First-principles data

crystal & space group & system & expt. & theory & calculated band-gap energy [eV] \\
\hline
In$_{3}$AlGaAsSb$_{4}$ & #8 & - & - & revTPSS & 0.00 \\
KCl & #221 & - & KCl (phase not stated): band gap = 8.7 eV (crystal band edge) & PBE+D3(BJ) & 5.06 \\
SnAl$_{2}$ (11$\bar{2}$0) surface & #180 & 11.2-Å-thick slab & - & PBEsol & 0.00 \\
ZnP$_{2}$ (0 0 1) surface & #92 & 9.2-Å-thick slab & bulk ZnP2 (P41212): band gap = 2.22 eV (4.2 K, indirect absorption edge) & HSE06@PBE & 2.13 \\
Nowotny–Juza LiZnAs & - & - & band gap = 1.51 eV & PBE & 0.53 \\
ScAlN2 & C2/m & - & - & GW (G₀W₀@PBE) & 1.98 \\
In$_{2}$GaSb$_{2}$As (0 1 0) surface & #8 & 4.5-Å-thick slab & - & HSE06+D3(BJ) & 1.81 \\
Bi$_{2}$Te$_{3}$ & #166 & two-dimensional structure, layer count 1 & Bi2Te3 (rhombohedral tetradymite, R-3m): band gap = 0.14 eV (film, 10 layers, 300 K, ARPES) & HSE06@PBE & 1.51 \\